Calculated properties

Formula; Space group; Case; measured; Functional; Remark; Result
Co3Ru2Cu2; C2/m; -; -; HSE03; -; calculated band gap 0.00 eV
Ni3Pd3InSn; Pm; -1% biaxial strain in the (010) plane; -; DFT (PBEsol); -; volume 14.0 Å³/atom
TiFeNiAl; F-43m; -; -; WC; doubtful; net moment 0.12 μB/atom
BaSrAu3Pb4As; Pmm2; on the lattice of BaSrAu3Al4As; -; DFT (r2SCAN); doubtful; density of states within about 0.2 eV of the Fermi level 0.302 states/eV per atom
MoPt3Si5; P3m1; -; -; r2SCAN+rVV10; -; volume 16.1 Å³/atom
Bi3Sb2S2; C2/m, monoclinic; -; -; DFT (PBEsol); -; density of states within about 0.2 eV of the Fermi level 0.323 states/eV per atom
CaZrN2; R-3m, rhombohedral; -; -; SevenNet-0 (machine-learned potential); without LO-TO splitting; top optical phonon 565 cm-1
Gd3InO; Pm-3m; -; -; DFT (PBEsol); -; net moment 4.26 μB/atom
HfSn4S8Se2; P3m1; -; -; GW (G₀W₀@HSE06); -; calculated band gap 1.70 eV
Ni5Cu3In4; P3m1; at 12 GPa; -; DFT (PBEsol); -; volume 12.8 Å³/atom
Cu2ZnSiS2Se2; Fmm2, orthorhombic; at 12 GPa; -; DFT-LDA; -; mean electron mass 0.19 m_e
rhombohedral double perovskite Ba2BiSbO6; -; -; -; DD-PBE0; -; calculated band gap 3.16 eV
trichromium silicide (Cr3Si); Fm-3m, cubic; -; -; LDA (VWN); -; "density of states within about 0.2 eV of the Fermi level 1.016 states/eV per atom; mean Fermi velocity 2.697 10⁵ m/s; spin polarisation near the Fermi level -3.96 %; largest spin moment on one atom 0.451 μB"
C9H5N; P-1, triclinic; at 1.5 GPa; -; r2SCAN+D3(BJ); -; "longest distance from C to its first shell of neighbours 1.407 Å; change in volume -10.19 %"
AuAgPd2In2; P3m1, trigonal; (0001) plane strained biaxially by +2%; -; DFT (r2SCAN); -; strain normal to the (0001) plane -1.421 %
TiNbV2N4; P4/mmm, tetragonal; (110) plane strained biaxially by -2%; -; DFT (r2SCAN); -; strain normal to the (110) plane 1.019 %
Bi3Se4; R-3m; -3% biaxial strain in the (0001) plane; -; DFT-LDA; doubtful; energy relative to the unstrained cell 10.38 meV/atom
GaFe; Pm-3m, cubic; -; GaFe (R-3m): volume 13.33 Å³/atom (diffraction); MACE-MPA-0 (machine-learned potential); -; volume 12.5 Å³/atom
Tl2TaSBr5; I4mm, tetragonal; -; -; PET-OMAD-S (machine-learned potential); -; volume 29.2 Å³/atom
Sr2AgCd; P21/m, monoclinic; -; -; DFT (r2SCAN); -; volume 33.8 Å³/atom
wolframite-type magnesium tungstate; P2/c, monoclinic; -0.5% uniaxial deformation along [010]; unstrained MgWO4 (P2/c): volume 11.00 Å³/atom (diffraction); PET-OMAD-S+D3(BJ) (machine-learned potential); -; volume 10.7 Å³/atom
Nb2V2CN3; Cmmm; -; -; TPSS; -; calculated band gap 0.00 eV
tetragonal germanium disulfide; I-42d, tetragonal; -; GeS2 (amorphous): bulk modulus 13.5 GPa; PET-MAD-S 1.6 (machine-learned potential); -; bulk modulus 25 GPa
SnPTe3; P21/m; -; -; rev-vdW-DF2; -; density of states within about 0.2 eV of the Fermi level 0.409 states/eV per atom
CMn2; C2/m; spins parallel; -; DFT (r2SCAN); -; "density of states within about 0.4 eV of the Fermi level 0.558 states/eV per atom; spin polarisation near the Fermi level -21.17 %; largest spin moment on one atom 2.500 μB"
TaCo2B; P21/c, monoclinic; -; -; DFT (PBEsol); -; bulk modulus 300 GPa
Ag2TlO4; I41/a, tetragonal; -; -; DFT (r2SCAN); -; volume 12.7 Å³/atom
InAl3AsSb3; P3m1, trigonal; -; -; DFT (PBEsol); doubtful: the gap is so narrow that the bands may be inverted; mean electron mass 0.05 m_e
Rb2KNaCu2As2; Pm, monoclinic; -; -; PET-OMat-S (machine-learned potential); -; volume 29.0 Å³/atom
SnPtO4; Cmmm; +0.75% biaxial strain in the (100) plane; -; HSEsol; -; calculated band gap 1.52 eV
AgAlSnSe4; I-4, tetragonal; -; -; hybrid DFT (HSE06); doubtful; hole mass (harmonic mean over directions) 0.404 m_e
MnFe3; R-3m, rhombohedral; -1.2% uniaxial deformation along [0001]; -; DFT (PBEsol); -; mean transverse strain 0.300 %